{"formula": "TaCrMoC3", "sg": "P3m1", "xc": "DFT-PBE", "average volume per atom [Å^3/atom]": 10.2}
{"formula": "ordered GeSe0.5Te0.5", "sg": "R-3m", "xc": "DFT-PBEsol", "average volume per atom [Å^3/atom]": 23.6}
{"formula": "Na3Bi", "sg": "Fm-3m", "xc": "DFT-PBE", "average volume per atom [Å^3/atom]": 29.3}
{"formula": "rock-salt rubidium bromide", "sg": "Fm-3m", "case": "at 2 gigapascals", "xc": "PBE+SOC", "average volume per atom [Å^3/atom]": 38.1, "experiment": "RbBr (Fm-3m) at ambient pressure: volume 40.65 Å³/atom (diffraction)"}
{"formula": "MnNi2Cu2", "sg": "I4/mmm", "xc": "DFT-PBEsol", "average volume per atom [Å^3/atom]": 11.1}
{"formula": "Ag2InTaO5", "sg": "P4mm", "xc": "PET-OMAD-S (machine-learned potential)", "average volume per atom [Å^3/atom]": 14.3}
{"formula": "ordered GeS0.5Te0.5", "sg": "P4/nmm", "case": "at 3 gigapascals", "xc": "DFT-r2SCAN", "average volume per atom [Å^3/atom]": 22.5}
{"formula": "InLiO", "sg": "P4/mmm", "case": "(001) biaxial strain, ε = -1.5%", "xc": "DFT-r2SCAN", "average volume per atom [Å^3/atom]": 12.9}
{"formula": "Li2CrO3", "sg": "Cc", "xc": "PET-OMat-S (machine-learned potential)", "average volume per atom [Å^3/atom]": 8.5}
{"formula": "ScInO3", "sg": "R3c", "xc": "MACE-MPA-0 (machine-learned potential)", "average volume per atom [Å^3/atom]": 12.6}
{"formula": "PbSrF4", "sg": "R-3m", "xc": "optB88-vdW", "average volume per atom [Å^3/atom]": 16.8}
{"formula": "SnGeSi4P8", "sg": "Pm", "xc": "PET-OMAD-S (machine-learned potential)", "average volume per atom [Å^3/atom]": 20.9}
{"formula": "ZrSnS2Se2", "sg": "C2", "case": "-1.5% [010] uniaxial strain", "xc": "PET-OMat-S (machine-learned potential)", "average volume per atom [Å^3/atom]": 33.4}
{"formula": "iron (Fe)", "sg": "I4/mmm", "xc": "DFT-PBEsol", "average volume per atom [Å^3/atom]": 10.3, "experiment": "Fe (Im-3m): volume 11.78 Å³/atom (diffraction)"}
{"formula": "BaPbSn2O6", "sg": "P4/mmm", "case": "+1% [100] uniaxial strain", "xc": "SevenNet-l3i5 (machine-learned potential)", "average volume per atom [Å^3/atom]": 14.5}
{"formula": "ordered PtIn1.5Ga0.5", "sg": "P-4m2", "case": "at 1.5 gigapascals", "xc": "DFT-PBE", "average volume per atom [Å^3/atom]": 21.1}
{"formula": "GdIr4B4", "sg": "P4_2/n", "xc": "PBE+U", "average volume per atom [Å^3/atom]": 13.0}
{"formula": "lithium hexafluorophosphate (LiPF6)", "sg": "R-3", "xc": "DFT-r2SCAN", "average volume per atom [Å^3/atom]": 10.7}
{"formula": "WMo3Se8", "sg": "Pmm2", "xc": "optB88-vdW", "average volume per atom [Å^3/atom]": 21.4}
{"formula": "B1 potassium fluoride", "xc": "r²SCAN+D4", "average volume per atom [Å^3/atom]": 18.6, "experiment": "volume 19.11 Å³/atom (diffraction)"}
{"formula": "ZrCl4", "sg": "P2/c", "xc": "SevenNet-l3i5+D3(BJ) (machine-learned potential)", "average volume per atom [Å^3/atom]": 27.7, "experiment": "volume 27.82 Å³/atom (diffraction)"}
{"formula": "AuCoSn2", "sg": "Pmma", "xc": "PET-OMat-S (machine-learned potential)", "average volume per atom [Å^3/atom]": 20.2}
{"formula": "AuCu2Sn", "sg": "F-43m", "xc": "DFT-PBE", "average volume per atom [Å^3/atom]": 16.6}
{"formula": "VAsCl", "sg": "P3m1", "case": "(0001) biaxial strain, ε = +1%", "xc": "PBE+D3(BJ)", "average volume per atom [Å^3/atom]": 17.6}
{"formula": "Ge2SbGaTe5", "sg": "P3m1", "case": "(0001) biaxial strain, ε = +1.5%", "xc": "DFT (LDA)", "average volume per atom [Å^3/atom]": 27.5}
{"formula": "InGa2N3", "sg": "I-4m2", "xc": "PET-OMat-S (machine-learned potential)", "average volume per atom [Å^3/atom]": 13.1}
{"formula": "Zn2AsF", "sg": "R3m", "case": "at 15 gigapascals", "xc": "SevenNet-l3i5 (machine-learned potential)", "average volume per atom [Å^3/atom]": 13.2}
{"formula": "MnFe2Co", "sg": "Pmmm", "case": "-1.5% [100] uniaxial strain", "xc": "MACE-MPA-0 (machine-learned potential)", "average volume per atom [Å^3/atom]": 11.6}
{"formula": "Cd2Al", "sg": "I4/mmm", "xc": "DFT-PBE", "average volume per atom [Å^3/atom]": 20.9}
{"formula": "Nb3AlC2", "sg": "P6_3/mmc", "case": "(0001) biaxial strain, ε = -1%", "xc": "DFT-r2SCAN", "average volume per atom [Å^3/atom]": 13.3}
{"formula": "ordered In0.25Ga0.75Sb", "sg": "R3m", "xc": "PET-OMAD-S (machine-learned potential)", "average volume per atom [Å^3/atom]": 30.0}
{"formula": "YPtBi", "sg": "F-43m", "case": "-1.5% biaxial strain in the (111) plane", "xc": "PET-OMat-S (machine-learned potential)", "average volume per atom [Å^3/atom]": 25.1}